Simulation summary

U2Co3Ge [P6_3/mmc] | WC | net magnetization: 0.00 Bohr magnetons per atom
Ta5Te4 [I4/m] | MACE-MPA-0 (machine-learned potential) | mean atomic volume: 22.0 A^3/atom
ZrPdSb [Pnma] | r2SCAN+SOC | electronic density of states near the Fermi level (within about 0.4 eV): 0.470 states/eV per atom
ZrPt3Se5Te3 [P3m1] | LAK | electronic density of states near the Fermi level (within about 0.4 eV): 0.316 states/eV per atom
inverse Heusler Mn2CoGa | N12 (remark: doubtful) | net magnetization: 0.51 Bohr magnetons per atom [measured: saturation moment per atom 0.505 μB (polycrystal, SQUID magnetometry at 5 K in 5 T)]
Mg5Pd4Sn [P4/mmm], Ca substituting for Mg (site 3 of 3), 1 in 20 | r2SCAN | electronic density of states near the Fermi level (within about 0.4 eV): 0.297 states/eV per atom
ScAgSe2(100) slab [P2_12_12_1], 7.9 Å film | HSE06 | theoretical Eg^dir: 2.542 eV
Ta2Mo3 [I4/mmm], vanadium on the Mo site (14-fold site), 1 in 15 | optB86b-vdW | electronic density of states near the Fermi level (within about 0.4 eV): 0.632 states/eV per atom
Zr3Ag5, slab model of the (110) surface, about 7 Å thick | HSE06 | vacuum work function: 4.08 eV
Cu2HgSnS2Te2 [Fmm2], Ga_Hg, 1 in 4 | HSE06 | electronic density of states near the Fermi level (within about 0.4 eV): 0.060 states/eV per atom
ordered CdS0.75Te0.25(010) slab [Cm], 8.5 Å film | HISS+SOC | valence band maximum below the vacuum level: 6.53 eV
HfNi4Al3 [R-3m], V_Ni[0] (next to 5 Al, 3 Hf and 6 Ni), 32-atom cell | optB88-vdW | electronic density of states near the Fermi level (within about 0.4 eV): 0.512 states/eV per atom
TiMo2(110) slab [I4/mmm], 4.4 Å film | LDA | vacuum work function: 4.91 eV
In3GaP2Sb2 [R3m] | LDA | electronic density of states near the Fermi level (within about 0.4 eV): 0.050 states/eV per atom
TaZrS4 [P2/m] | LDA | electronic density of states near the Fermi level (within about 0.4 eV): 0.392 states/eV per atom
grossite (CaAl4O7), Cu_Al (site 2 of 2), 1 in 16 | r2SCAN | net magnetic moment of the simulation cell (spin only): 2 Bohr magnetons | largest local magnetic moment (spin contribution): 0.989 Bohr magnetons
AlBNP [Pmc2_1], V_Al[0], 64-atom cell, from the pure elements | r2SCAN | formation energy E_f: 4.37 eV
ScHfN2 [R-3m], V_Sc[0], 28-atom cell | r2SCAN | electronic density of states near the Fermi level (within about 0.4 eV): 0.193 states/eV per atom
BaPdIn [P-62m] | HSE06 | theoretical electronic band gap: 0.00 eV
Ca2Pd6Sb [C2/m], Au_Pd (10-fold site), 1 in 24 | r2SCAN | substitutional energy: 0.12 eV
Cd3ZnSeTe3 [Pm], neutral Se-on-Te antisite (next to 3 Cd and 1 Zn), 32-atom cell | HSEsol | theoretical largest gap near EF: 1.424 eV | theoretical electronic gap between occupied and empty levels: 1.424 eV
Pd6CuAl2 [Fmmm] | PBEsol | electronic density of states near the Fermi level (within about 0.2 eV): 0.343 states/eV per atom
Ca2Cu3ZnGe4 [P-4m2], neutral Ca-on-Cu antisite (4-fold site), 30-atom cell | r2SCAN+D3(BJ) | electronic density of states near the Fermi level (within about 0.4 eV): 0.300 states/eV per atom
Hf2Pd3Ag [P4mm] | PBEsol | mean atomic volume: 16.8 A^3/atom
MgLa9Sn2 [P4/mmm], V_Sn[0], 24-atom cell, from the pure elements | r2SCAN+SOC (remark: doubtful: it includes the strain energy of another functional's geometry) | formation energy E_f: 4.00 eV
Hf3Te2 [I4/mmm], 2D form, 1 layer | HISS | vacuum work function: 4.08 eV
TiAl3-type Pd3In, Au_Pd (site 1 of 2), 1 in 24 | optPBE-vdW (remark: doubtful: it includes the strain energy of another functional's geometry) | substitutional energy: 0.07 eV
TiCu2(10-10) slab [P6/mmm], 14.5 Å film | PBEsol | electronic density of states near the Fermi level (within about 0.2 eV): 0.807 states/eV per atom
TaPd2Cu(110) slab [P4/mmm], 6.0 Å film | rMS-RPBEl | vacuum work function: 4.43 eV
ordered Hf0.6Zr0.4C [I4/mmm], H_i[0], 50-atom cell, from the pure elements | PBEsol | formation energy E_f: 0.62 eV
ordered CdS0.4Se0.6 [I-4m2] | SCAN+rVV10 (remark: doubtful: it includes the strain energy of another functional's geometry) | E_f: -0.71 eV/atom
TiCo2Al3(110) slab [P4/mmm], 6.0 Å film | HSE06 | electronic density of states near the Fermi level (within about 0.2 eV): 0.503 states/eV per atom